Calculated properties

We ran PBE+U on GdBiFe2O6 [#26] and found that its formation energy is -2.25 eV per atom.

When TiWO5 [#31] (biaxial ε∥ = -1.6%, (001) plane) is calculated with PBE, the calculated smallest direct gap is 1.551 eV.

We ran PBE on Rb5Cl4I [#123] (fixed Cs5Cl4I cell) and found that its mean distance to the nearest neighbour is 3.519 Å and its mean distance from the Rb site to its first shell of neighbours is 3.663 Å.

When Mg2Zn3O5 [#44] is calculated with mBJ, the calculated band gap is 3.20 eV. As measured, Zn0.6Mg0.4O (alloy, wurtzite, P63mc) has an optical gap of 4.35 eV (film, 298 K, direct-gap plot, excitonic edge, barrier layer, optical transmittance).

When In3GaSe4 [#8] (+1.2% uniaxial strain parallel to [010]) is calculated with RPBE, the calculated band gap is 0.35 eV.

When tetragonal zircon BiVO4 [#141] is calculated with WC, the calculated band gap is 2.44 eV.

We ran MACE-MPA-0 (machine-learned potential) on LaAg2In [Fm-3m] (+0.75% biaxial strain in the (110) plane) and found that its volume is 24.2 Å³ per atom. When unstrained LaAg2In (Fm-3m) is measured, the volume is 22.90 Å³/atom (diffraction).

When Co2BiAsO6 [Cmcm] is calculated with PBE+U, the lattice constant a is 8.014 Å, the lattice constant b is 12.47 Å and the lattice constant c is 5.463 Å.

When Sr2GaTaO6 [#87] (biaxial ε∥ = +1%, (001) plane) is calculated with PET-OMat-S+D3(BJ) (machine-learned potential), the volume is 12.6 Å³ per atom. In experiments on unstrained Sr2GaTaO6 (I4/m), the volume is 12.27 Å³/atom (298 K, diffraction).

We ran HSE06@PBE on InOF [Fddd] (+0.75% biaxial strain in the (010) plane) and found that its calculated band gap is 2.77 eV.

We ran LAK on umangite (Cu3Se2) (remark: doubtful: it includes the strain energy of another functional's geometry) and found that its formation energy is -0.21 eV per atom. When it is measured, the formation enthalpy is -96.8 kJ/mol (298 K).

When Ni7Al2Pb2 [#187] is calculated with AM05, the formation energy is -0.04 eV per atom.

When SiMo [#221] is calculated with PBE, the density is 7.283 g/cm³, the mean distance to the nearest neighbour is 2.638 Å, the lattice constant a is 3.047 Å and the mean distance from the Si site to its 8 nearest neighbours is 2.638 Å.

We ran PBEsol on LuCu5 [#216] (biaxial ε∥ = +1%, (001) plane) and found that its density of states within about 0.2 eV of the Fermi level is 0.538 states/eV per atom, its energy relative to the unstrained cell is 1.025 meV/atom and its mean in-plane stress, positive in tension is 1.450 GPa.

When YLuAl2O6 [I-42m] is calculated with AM05, the volume is 9.8 Å³ per atom.

We ran PET-OMat-S+D3(BJ) (machine-learned potential) on Ga3AlAs4 [Pc] and found that its formation energy is -0.32 eV per atom.